compound  space group  case  method  remark  result  experiment
La₃Ni₂C₆  I4/mmm  -  HSE06  -  heat of formation 0.90 eV atom⁻¹  -
CSe₂  P4₂/mnm  -  HSE06+D3  -  mean atomic volume 35.5 Å^3/atom  -
corundum-type Mg₄Ta₂O₉  P-3c1  pressure: 12 GPa  PBEsol  -  theoretical electronic band gap 4.23 eV  -
Sn₃GeO₈  Immm  -1.6% isotropic strain within the (001) plane  PBEsol  -  median optical transition energy 8.889 eV; elastic strain energy 11.27 meV atom⁻¹; average in-plane normal stress (+ tensile, − compressive) -9.694 GPa  -
BaPd2Te4  P21/m  -  PBEsol  -  heat of formation -0.68 eV atom⁻¹  -
Ag3Cu3Pt  Cmcm  +1% biaxial strain in the (100) plane  PET-OMat-S (machine-learned potential)  -  elastic strain energy 1.111 meV atom⁻¹; average in-plane normal stress (+ tensile, − compressive) 1.184 GPa  -
Rh2Mg3  P-3m1  -  MACE-MPA-0 (machine-learned potential)  -  heat of formation -0.31 eV atom⁻¹  -
Zr₂TiV₆Mn₃  Immm  -  BLYP  -  density of electronic states g(E) within roughly 0.4 eV on either side of the Fermi level 1.075 states/eV per atom  -
BaCa₂InO₄F  I4/mcm  -  HSE06  -  theoretical smallest valence-to-conduction band gap at the same k-point 4.855 eV  -
BaHfAsPO₈  Cm  +1.6% isotropic strain within the (100) plane  mBJ  doubtful  average electron effective mass 1.40 m0  -
CsSrCO₃F  P-6m2  -1% isotropic strain within the (11-20) plane  r²SCAN  -  elastic strain energy 1.306 meV atom⁻¹; average in-plane normal stress (+ tensile, − compressive) -0.976 GPa  -
LaSb₂  P4/nmm  -  AM05  doubtful: it includes the strain energy of another functional's geometry  heat of formation -0.81 eV atom⁻¹  LaSb2 (Cmce): formation enthalpy -276 kJ/mol, or -0.954 eV/atom (300 K, direct-reaction isoperibol calorimetry)